1. GST124, two-dimensional (2D) nanosheet, at the lattice parameters of SnSb₂Te₄: GGA-PBEsol calculated E_g 0.61 eV
2. CuLaS₄Y (I4mm): GGA-PBEsol unit-cell parameter a 4.249 Å, length of lattice vector c 15.32 Å, density ρ 5.039 g/cm3, mean nearest-neighbour distance 2.485 Å, shortest bond length from Cu to its first coordination sphere 2.247 Å, d_max from Cu to its first coordination shell 2.293 Å
3. W4Se7Te (Cm), +1.2% biaxial strain in the (100) plane: GFN1-xTB (tight binding) (remark: doubtful) electron effective mass m* 0.57 m_e
4. Ru2PtNiSi4 (Pm): r2SCAN meta-GGA density of states N(E) averaged over approximately E_F ± 0.2 eV 0.170 states/eV per atom
5. beryllium fluoride (Fm3̄m): HSE06@PBE calculated E_g 8.26 eV
6. BiF₂N₂Sb, two-dimensional (2D) nanosheet, at the lattice parameters of BiAsN₂F₂: GGA-PBEsol (remark: doubtful) mean nearest-neighbour distance 1.979 Å, avg. NN distance at the Sb site (4 neighbors) 1.926 Å
7. Cr3Ge (Pm-3m): GGA-PBEsol density ρ 7.986 g/cm3, mean nearest-neighbour distance 2.561 Å, unit-cell parameter a 3.622 Å, avg. NN distance at the Cr site (12 neighbors) 2.561 Å; vs expt.: Cr3Ge (cubic, Pm-3n): density = 7.68 g/cm³
8. cubic caesium germanium iodide (Pm3̄m): GGA-PBEsol calculated E_g 0.34 eV; vs expt.: CsGeI3 (phase not stated): band gap = 1.6 eV (298 K, direct, p-type, approximate)
9. HfTiO4 (P-4m2): GW (G0W0@LDA) calculated smallest direct gap 3.974 eV
10. CrGe₃La (P6₃/mmc), (0001) plane strained biaxially by -3%: DFT-LDA total magnetic moment per atom 0.24 Bohr magnetons per atom; vs expt.: unstrained CrGe3La (hexagonal, P63/mmc): saturation moment per atom = 0.25 μB
11. Pt2Ni2GeSi3 (Pm), +0.8% biaxial strain in the (001) plane: SevenNet-0 (machine-learned potential) atomic volume 14.3 A^3/atom
12. ZrMo3N4 (P-3m1): r2SCAN meta-GGA density of states N(E) averaged over approximately E_F ± 0.4 eV 0.387 states/eV per atom
13. GeHf₂O₈Si (I4̄m2): r2SCAN meta-GGA electron effective mass m* 0.59 m_e
14. Ca₂CdI₂MgN₂ (Cmm2): PBEsol+D3 electron effective mass m* 0.27 m_e
15. Fe6NiPt (P4/mmm): PET-OMat-S (machine-learned potential) (remark: doubtful: it relaxed to a cell whose proportions differ from the given one's by over 8%) lowest optical-branch frequency at the BZ center (negative for an imaginary mode) 112.9 1/cm
16. S₂Se₂VW, two-dimensional (2D) nanosheet: GGA-PBEsol density of states N(E) averaged over approximately E_F ± 0.2 eV 0.467 states/eV per atom
17. Ta (Im-3m): RPBE density of states N(E) averaged over approximately E_F ± 0.2 eV 1.345 states/eV per atom, Fermi-surface average of v_F 5.869 10⁵ m/s
18. Cd2SeTe (R3m): DFT-LDA G_Hill 15.42 GPa, aggregate Young's modulus Y (VRH) 41.92 GPa, isotropic Poisson ratio (VRH) 0.359, aggregate compressional wave velocity V_P 3.457 km s⁻¹, polycrystalline shear wave velocity 1.620 km s⁻¹, Debye characteristic temperature from elastic data 173.8 K
19. ordered PbSi₀.₅Ge₁.₅ (Cm), [001] axis strained uniaxially by +3.6%: GGA-PBEsol atomic volume 28.1 A^3/atom
20. GaN₆Y₅ (P6̄m2): HSE06 hybrid DFT calculated E_g 2.01 eV
21. HfSe₈Sn₃ (I4̄2m): SevenNet-l3i5 (machine-learned potential) formation energy per atom -0.41 eV atom⁻¹
22. SRO (I4/mcm), [001] axis strained uniaxially by +3%: GGA-PBE atomic volume 12.6 A^3/atom; vs expt.: unstrained SrRuO3 (Pnma): volume = 12.08 Å³/atom (diffraction)
23. GeMg₂N₄Si (Pc): GGA-PBEsol harmonic mean of the directional hole effective masses 1.642 m_e
24. Co₃Cu₃Ni₂ (Pmm2): PET-OMat-S (machine-learned potential) bulk modulus B_0 179 GPa
25. Co2NiAl6 (P-3m1): GGA-PBE calculated E_g 0.00 eV
26. MgMnOSe (Pm), (010) plane strained biaxially by -1%: PET-OMat-S (machine-learned potential) energy difference ΔE with respect to the unstrained lattice -19.41 meV atom⁻¹, average in-plane stress (σ_xx + σ_yy)/2 (tensile > 0) -4.312 GPa
27. CaCu₂Si₂ (I4/mmm), at 2 gigapascals: DFT-LDA relative change in volume ΔV/V_0 -1.750 %
28. ordered Cd₀.₅Hg₀.₅Se (P3m1), -4.5% biaxial (112̄0) strain at constant perpendicular cell length: Stillinger-Weber (force field) lowest optical-branch frequency at the BZ center (negative for an imaginary mode) 58.64 1/cm
29. CoCu₃P₁₀Sn (R3m): GGA-PBE formation energy per atom -0.12 eV atom⁻¹
30. ScNbH2 (Pmmm): RPBE density of states N(E) averaged over approximately E_F ± 0.2 eV 0.456 states/eV per atom, Fermi-surface average of v_F 3.190 10⁵ m/s
31. AgBiIn (Imm2), +2% [010] uniaxial strain, lateral dimensions fixed: GGA-PBEsol (remark: doubtful) energy difference ΔE with respect to the unstrained lattice 1.815 meV atom⁻¹
32. Al₂CdO₆Zn₂ (R3m): MACE-MPA-0+D3(BJ) (machine-learned potential) atomic volume 11.3 A^3/atom